Calculated properties

We ran r²SCAN on BaCoSi [P4/nmm] and found that its maximum atomic magnetic moment μ_max is 0.05 Bohr magnetons, its magnetisation μ0M is 0.05 T and its magnitude of the spin polarisation P at the Fermi energy is 44 %. When the (0 0 1) surface plane of Bi4Cu8O4S7 [I4/mmm] is calculated with r2SCAN+rVV10, the WF is 6.31 eV. We ran r2SCAN+rVV10 on the (4 0 1) surface plane of Cu2HgAl2Te5 [C222] (remark: may be polar) and found that its γ_surf is 0.52 J m-2. We ran r²SCAN on interstitial H in CaSc7In8Te16 [C2/m] and found that its H–host binding energy for a single guest atom is -1.29 eV, its lattice volume expansion due to a single hydrogen interstitial is -9.0 Å^3 and its net spin moment change of the simulation cell after inserting one hydrogen atom is 0.00 Bohr magnetons. When TlIn2GaO5 [P63/mmc] is calculated with r²SCAN, the G is 53 GPa and the elastic modulus (E) is 142 GPa. When BeGa23Nb5PO48 [P1] is calculated with r²SCAN, the average volume per atom is 11.2 A^3/atom. We ran r2SCAN+rVV10 on AsSeF [Pmn21] and found that its G is 9 GPa and its elastic modulus (E) is 23 GPa. When neutral V_O in erbium stannate pyrochlore (μ_O at the O-rich limit) is calculated with r²SCAN, the formation enthalpy is 4.02 eV. When NaRhO3 [R-3] is calculated with r²SCAN, the total magnetic moment per atom is 0.00 μB per atom. We ran HSE on silicon carbide (SiC) [C2/c] and found that its average volume per atom is 10.4 A^3/atom. Experimentally, SiC (R3m) has a volume of 10.33 Å³/atom (diffraction). We ran r²SCAN on CaEr3Ir7Si7 [P4/nmm] and found that its average volume per atom is 16.8 A^3/atom. When the (1 1 0) surface plane of TaV2O6 [P42/mnm] is calculated with r²SCAN, the γ_surf is 0.87 J m-2. We ran r²SCAN on ScGeO [P4/nmm] and found that its bulk elastic modulus is 108 GPa. We ran a hydrogen-like model (on r2SCAN's band mass) on B_Si in MgBeSi2As4 [I-4] (remark: a hydrogen-like estimate) and found that its distance of the deepest charge transition level from the closer band edge is 0.07 eV and its acceptor level position above Ev is 0.07 eV. When the (1 1 0) surface plane of Sr2CaMoO6 [P21/c] is calculated with r²SCAN, the γ_surf is 1.04 J m-2. We ran r²SCAN on the (1 1 0) surface plane of Ir2VO6 [P42/mnm] and found that its r²SCAN adsorption energy E_ads of molecularly adsorbed CH4 is -0.57 eV.